Calculated properties

At the WC level, tetragonal VMn$_{2}$Si in P4/mmm, tetragonal (-1.5% biaxial strain in the (001) plane) shows a μ$_{orb}$ of the most magnetic element of 0.013 μ_B, an elastic strain energy of 7.457 meV/atom and a mean in-plane stress σ$_{∥}$ (positive = tensile) of -6.810 GPa.

When unstrained CdSnP2 (chalcopyrite, I-42d) is measured, the band gap is 1.17 eV. According to PBEsol, chalcopyrite CdSnP2 in I-42d (+1.8% shear strain between [110] and [001]) has a calculated band gap of 0.3 eV.

According to LDA, cubic CsNa$_{2}$Bi in Fm$\bar{3}$m, cubic has a G$_{H}$ of 11.18 GPa, an aggregate Young's modulus Y (VRH) of 28.27 GPa, an elastic constant C$_{11}$ of 40.34 GPa, an elastic constant C$_{12}$ of 9.88 GPa and an elastic constant C$_{44}$ of 9.07 GPa.

According to HSE06@PBE, monoclinic MgZnMo$_{2}$O$_{8}$ in P2, monoclinic (+0.75% shear strain between [010] and [001]) has a calculated band gap of 4.2 eV.

According to HSE06, tetragonal EuCuTeF in P4/nmm, tetragonal has a maximum local spin moment of 6.878 μ_B.

At the PBEsol level, wurtzite CdS in P63mc (+2% biaxial strain in the (10-10) plane, other dimensions held) shows an average nearest-neighbour interatomic distance of 2.554 Å, a shortest Cd–X distance (X in the first shell) of 2.554 Å and a largest Cd–ligand distance in the first coordination shell of 2.568 Å.

According to r2SCAN+rVV10, GeC in P63/mmc (-1.2% uniaxial strain along [0001]) (remark: doubtful: two programs disagree under rev-vdW-DF2) has a unit-cell parameter c of 7.120 Å.

At the r2SCAN level, ruthenium shows a min. optical phonon freq. at Γ (imag. as negative) of 198.1 cm^-1.

According to PET-OMat-S (machine-learned potential), monoclinic Zr$_{4}$Hg in C2/m, monoclinic has an E$_{f}$ of 0.0 eV atom⁻¹.

According to GAM, tetragonal Co$_{9}$ZnGa$_{2}$ in P4/mmm, tetragonal (at 12 GPa) has a volume of 11 A^3/atom.

According to HSE06, Pb3CdSSe3 in Cm has an E$_{f}$ of -0.6 eV atom⁻¹.

According to rev-vdW-DF2, trigonal NiSb$_{4}$Te$_{7}$ in P$\bar{3}$m1, trigonal (at 4 GPa) has a calculated band gap of 0.0 eV.

According to HSE06, orthorhombic Na$_{2}$PtS$_{2}$ in Immm, orthorhombic (+1.6% uniaxial strain along [010]) has a calculated minimum direct energy gap of 2.667 eV, a hole effective mass m$_{h}$* harmonically averaged over directions of 1.052 m₀, an elastic strain energy of 1.042 meV/atom and a uniaxial stress (tension positive) of 1.190 GPa.

At the HSE06 level, rhombohedral Y$_{2}$IrCo$_{3}$ in R$\bar{3}$m, rhombohedral shows a calculated band gap of 0.0 eV.

According to r2SCAN+rVV10, orthorhombic HfCr$_{2}$N in Cmmm, orthorhombic (remark: doubtful: it includes the strain energy of another functional's geometry) has an E$_{f}$ of -0.4 eV atom⁻¹.

At the BEEF-vdW level, rhombohedral Mg$_{3}$VNi$_{4}$ in R$\bar{3}$m, rhombohedral (-2.4% uniaxial strain along [11-20]) shows a mean density of states in a window of roughly ±0.2 eV centred on E$_{F}$ of 0.818 states/eV per atom.

According to r2SCAN, trigonal W$_{2}$Mo$_{2}$CrN$_{5}$ in P3m1, trigonal (-1.5% uniaxial strain along [0001]) has a volume of 10 A^3/atom.

According to PBEsol, rocksalt potassium bromide (-3% uniaxial strain along [111]) has an elastic strain energy of 1.331 meV/atom and a uniaxial stress (tension positive) of -0.371 GPa.

At the PBEsol level, Mg4CuGa in I422 (+1.6% biaxial strain in the (110) plane) shows a mean density of states in a window of roughly ±0.2 eV centred on E$_{F}$ of 0.362 states/eV per atom and a mean in-plane stress σ$_{∥}$ (positive = tensile) of 1.625 GPa.

At the r2SCAN level, orthorhombic Cr$_{2}$Pd$_{3}$Pt$_{3}$ in Fmmm, orthorhombic (remark: not the ground state) shows a mean density of states in a window of roughly ±0.4 eV centred on E$_{F}$ of 1.220 states/eV per atom and a maximum local spin moment of 3.411 μ_B.

At the PBEsol+DMFT level, AuNi2CrN in P4/mmm (remark: not the ground state) shows a maximum long-time d-shell magnetic moment in the paramagnetic phase of 2.787 μ_B and a largest unscreened (instantaneous) d-shell local moment of 3.161 μ_B.

Experimentally, Co0.75Mn0.25 (alloy, Fm-3m) has an ordered moment of 0.6 μB (for Co, average moment). According to HSE06, hexagonal MnCo$_{3}$ in P6$_{3}$/mmc, hexagonal has a mean density of states in a window of roughly ±0.2 eV centred on E$_{F}$ of 0.187 states/eV per atom, a spin polarization around the Fermi energy of 35.55 % and a maximum local spin moment of 4.051 μ_B.

At the PBEsol level, tetragonal ScFe$_{2}$Ga$_{4}$ in I4/mmm, tetragonal (at 8 GPa) shows a length of lattice vector a of 6.184 Å, a unit-cell parameter c of 4.881 Å, a density of 7.748 g/cc, an average nearest-neighbour interatomic distance of 2.485 Å, a shortest Fe–X distance (X in the first shell) of 2.441 Å and a largest Fe–ligand distance in the first coordination shell of 2.542 Å.

At the r2SCAN level, Cu2AsCl in P3m1 (at 4.5 GPa) shows a volume of 16 A^3/atom.

At the r2SCAN+rVV10 level, monoclinic GeFBr in C2/m, monoclinic shows a volume of 24 A^3/atom.

According to EV93, V4Nb in R-3m has a mean density of states in a window of roughly ±0.2 eV centred on E$_{F}$ of 1.701 states/eV per atom.

At the HSE06 level, tetragonal ZnIn$_{2}$CdF$_{6}$ in P4/mmm, tetragonal (at 3 GPa) shows a calculated minimum direct energy gap of 3.899 eV.

At the r2SCAN level, YAgGa in C2/m shows an incompressibility of 83 GPa.

At the LDA level, monoclinic Sn$_{3}$Pb$_{5}$O$_{8}$ in Cm, monoclinic (remark: doubtful: it includes the strain energy of another functional's geometry) shows an E$_{f}$ of -1.4 eV atom⁻¹.

According to HSE06, trigonal YGaN$_{2}$ in P$\bar{3}$m1, trigonal has a calculated band gap of 1.3 eV.

According to r2SCAN, rhombohedral Mg$_{2}$YSbO$_{6}$ in R3, rhombohedral (+3.6% shear strain between [0001] and [1-100]) has an electron effective mass of 0.46 m₀.

At the MS2 level, tetragonal LaFeCN in P4/nmm, tetragonal (at 15 GPa) shows a mean density of states in a window of roughly ±0.2 eV centred on E$_{F}$ of 0.378 states/eV per atom.